DFT results

r²SCAN+rVV10 gives diamond cubic Si (space group Fd-3m) a Poisson's ratio (Hill average) of 0.219, a Vickers hardness (empirical estimate) of 10.33 GPa, a longitudinal speed of sound in a polycrystal of 9.041 km/s, a transverse speed of sound in a polycrystal of 5.421 km/s and an elastic Debye temperature of 657.5 K. In the lab, it shows a Poisson's ratio of 0.28 (cubic), a Vickers hardness of 12 GPa, a longitudinal speed of sound of 9 km/s (anisotropic), a transverse speed of sound of 5.39 km/s (single crystal) and a Debye temperature of 645 K (compiled low-temperature limit). GFN1-xTB (tight binding) predicts that tetragonal ordered Sn0.1Si0.4Ge0.5 (space group I-4m2, #119) has a volume of 24.0 Å³ per atom. PBE gives monoclinic ordered NiGe0.25Si0.75 (space group Pm, #6) (+0.5% uniaxial strain along [100]) a volume of 12.6 Å³ per atom. PBE predicts that trigonal InGaNSb (space group P3m1, #156) (+3% biaxial strain in the (0001) plane) has a computed band gap of 0.00 eV. EAM (force field) predicts that monoclinic CuZr (space group Cm, #8) (+1% biaxial strain in the (001) plane) (remark: doubtful: it relaxed to a cell whose proportions differ from the given one's by over 8%) has an energy relative to the unstrained cell of 2.676 meV/atom and a mean in-plane stress, positive in tension of 2.367 GPa. HSE06 gives trigonal ScBN2 (space group P3m1, #156) a computed band gap of 3.28 eV. revPBE+D3(BJ) predicts that NaCl-type LaAs (+1% uniaxial strain along [111]) (remark: without LO-TO splitting) has a top optical phonon of 145 cm⁻¹. PBEsol gives BaSrZr2O6 (space group P4/mmm) a density of 5.818 g/cm³, a mean distance to the nearest neighbour of 2.242 Å, a lattice constant a of 4.157 Å, a lattice constant c of 8.313 Å and a mean distance from the Zr site to its 6 nearest neighbours of 2.079 Å. PBE predicts that rhombohedral Ni4FeRu3 (space group R-3m, #166) (at 2.5 GPa) has a change in volume of -1.101 %. PBE gives cubic Li2Ni3Si (space group P4_332, #212) a largest spin moment on one atom of 0.000 μB. PBE gives an isolated sheet of ZrSnSSe3 a mean distance to the nearest neighbour of 2.595 Å, a height between the outermost atoms of 3.182 Å, a lattice constant a of 3.770 Å, a lattice constant b of 6.822 Å and a mean distance from the Zr site to its 6 nearest neighbours of 2.691 Å. r²SCAN+SOC predicts that orthorhombic Pb3WO5BrCl (space group Cmcm, #63) (-3% biaxial strain in the (010) plane) has a hole mass (harmonic mean over directions) of 0.716 m_e, an energy relative to the unstrained cell of 10.57 meV/atom and a mean in-plane stress, positive in tension of -2.903 GPa. PBE predicts that tetragonal Fe6CoPt (space group P4/mmm, #123) (-3.6% uniaxial strain along [110], other dimensions held) has a mean distance to the nearest neighbour of 2.468 Å, a shortest distance from Co to its first shell of neighbours of 2.444 Å and a longest distance from Co to its first shell of neighbours of 2.444 Å. r²SCAN gives orthorhombic Ta2CrSi6 (space group C222, #21) a density of states within about 0.2 eV of the Fermi level of 0.374 states/eV per atom. MACE-MPA-0+D3(BJ) (machine-learned potential) gives monoclinic ordered InGa0.5Al0.5O3 (space group Cm, #8) a volume of 11.8 Å³ per atom. r²SCAN+rVV10 gives trigonal ZrSi2C3 (space group P3m1, #156) a density of 4.450 g/cm³, a mean distance to the nearest neighbour of 1.870 Å, a lattice constant a of 2.912 Å, a lattice constant c of 9.324 Å and a mean distance from the Zr site to its first shell of neighbours of 2.267 Å. PET-OMat-S (machine-learned potential) gives Cu3Zn2Al (space group P4/mmm) a volume of 13.0 Å³ per atom. PBEsol gives CuAu-ordered GaP0.5As0.5 (remark: without LO-TO splitting) a top optical phonon of 344 cm⁻¹. optB86b-vdW gives a sheet of PbPS3 a hole mass (harmonic mean over directions) of 4.913 m_e. GLLB-SC gives TiHfO4 (space group Cmmm) (+0.8% biaxial strain in the (001) plane) a computed smallest direct gap of 4.327 eV. PBE+D3(BJ) predicts that tetragonal AuSbS2 (space group P4mm, #99) (+2.4% uniaxial strain along [110]) has a mean transverse strain of -0.789 %. PET-OMat-S (machine-learned potential) predicts that Cd5S2Se2Te (space group R-3m) (remark: without LO-TO splitting) has a top optical phonon of 228 cm⁻¹. PBEsol gives monoclinic CoNi3SiGe3 (space group Pm, #6) a volume of 12.7 Å³ per atom. PET-MAD-S 1.6+D3(BJ) (machine-learned potential) gives tetragonal ordered In0.5Al0.5Sb (space group P-4m2, #115) (+2.4% uniaxial strain along [001]) a lowest optical phonon at the zone centre (negative if imaginary) of 46.86 cm⁻¹.